DFT results

Bi2 Mg1 Sn1 (R3m) by PET-MAD-S 1.6 (machine-learned potential) (remark: without LO-TO splitting) -> top optical phonon 269 cm-1
ordered Cd₀.₂₅Zn₀.₇₅S₀.₅Se₀.₅ (P3m1), -1.2% equibiaxial strain in (0001) by DFT-PBE -> volume 22.9 Å³/atom
rhombohedral barium titanium oxide (R3m) by GLLB-SC -> calculated band gap 4.66 eV; vs experimental value: BaTiO3 (P4mm): band gap 3.2 eV
Pt (Fm-3m), +1.2% biaxial strain in the (111) plane by MEAM (force field) -> energy relative to the unstrained cell 4.361 meV/atom, mean in-plane stress, positive in tension 3.768 GPa
VTa3Si4 (Pmmm) by PET-OMat-S (machine-learned potential) (remark: without LO-TO splitting) -> top optical phonon 401 cm-1
Nb1 Ru2 Ti1 (P4/mmm) by DFT-PBEsol -> resistivity times mean free path, ρλ (in the basal plane) 9.106 10⁻¹⁶ Ω m², resistivity times mean free path, ρλ (along c) 11.93 10⁻¹⁶ Ω m²
Sb2 Se2 Sn1 Te2, 2D slab by hybrid DFT (HSE06) -> calculated band gap 0.51 eV
S2 Te2 V1 W1 (P6̄m2) by PBE+D3(BJ) -> density of states within about 0.2 eV of the Fermi level 0.385 states/eV per atom, spin polarisation near the Fermi level -35.25 %, largest spin moment on one atom 0.645 μB
Ga6 P1 Sb1 Se4 (C2/m) by DFT-PBEsol -> volume 20.5 Å³/atom
Pd₂Si (dipalladium silicide) (P6₃/mmc), 20 GPa by WC -> density of states within about 0.2 eV of the Fermi level 0.401 states/eV per atom
Cd3HgSe4 (R-3m) by PET-OMat-S (machine-learned potential) -> volume 24.0 Å³/atom
Cr1 F12 Sb2 (P1̄) by r2SCAN+rVV10 -> volume 13.0 Å³/atom